PET-OMATPES (a learned potential that was trained on r2SCAN), at its own relaxed structure and not DFT's gives tellurium tetrachloride in No. 15 an atomic volume of 31.7 A^3/atom. Measurements on it find a volume of 30.23 Å³/atom (diffraction). SCAN gives fluorite cadmium fluoride in No. 225 a compression modulus of 114 GPa. Experimentally, CdF2 (Fm-3m) has a bulk modulus of 100.56 GPa (fluorite, 295 K, isothermal, ultrasonic pulse). HSE06 predicts that farringtonite magnesium phosphate in No. 14 has a formation energy per atom of -2.75 eV per atom. In experiments on Mg3(PO4)2 (P21/c), the formation enthalpy is -3745.1 kJ/mol (farringtonite, 298.15 K). PBE gives Cs2Cd3Te4 in No. 72 an atomic volume of 40.7 A^3/atom. In the lab, Cs2Cd3Te4 (Ibam) shows a volume of 37.08 Å³/atom (diffraction). HSE06 predicts that α-tellurium dioxide in No. 92 has an atomic volume of 15.2 A^3/atom. In the lab, it shows a volume of 14.70 Å³/atom (diffraction). PBEsol gives B20 PtAl a formation energy per atom of -1.05 eV per atom. In experiments on it, the formation enthalpy is -47.95 kcal/mol (298 K). r2SCAN0 gives Tl2CdSnSe4 in No. 121 (at the r2SCAN+rVV10 geometry) a computed minimum direct band gap of 2.00 eV. As measured, Tl2CdSnSe4 (I-42m) has a band gap of 1.39 eV (optical). HSE06 predicts that double perovskite Cs2TlAgBr6 has a computed minimum direct band gap of 0.14 eV. Experiment gives it a band gap of 0.95 eV. revTPSS predicts that CsCl-type ErAu has a lattice parameter along the a axis of 3.518 Å. In the lab, it shows a = 3.527 Å (diffraction). RPBE predicts that Li2MoO3(TeO3) in P21/c has an atomic volume of 13.6 A^3/atom. As measured, it has a volume of 12.17 Å³/atom (293 K, diffraction). r2SCAN with its own U and V predicts that calcium tantalum oxynitride in No. 26 (using the r²SCAN-relaxed structure) has a computed electronic band gap of 2.68 eV. As measured, CaTaO2N (orthorhombic perovskite, Pnma) has a band gap of 2.47 eV (powder, UV-vis diffuse reflectance). r2SCAN+D3 gives rock salt calcium selenide in No. 225 a lattice parameter along the a axis of 5.896 Å. In experiments on it, a = 5.912 Å. optB88-vdW gives SiB6 in Pm-3m (remark: from a calculation that gave no moduli) a c11 of 400 GPa, a c12 of 23.2 GPa, a c13 of 23.2 GPa, a c33 of 400 GPa, a c44 of -6.1 GPa and a c66 of -6.1 GPa. PBEsol gives MgNb2O6 in Pbcn an atomic volume of 11.3 A^3/atom. When MgNb2O6 (Pbcn) is measured, the volume is 11.31 Å³/atom (diffraction). LAK gives KEuGeS4 in P21 a magnetic moment of 0.86 μB/atom. vdW-DF3-opt2 gives Ba2ZrS4 in No. 139 an atomic volume of 27.4 A^3/atom.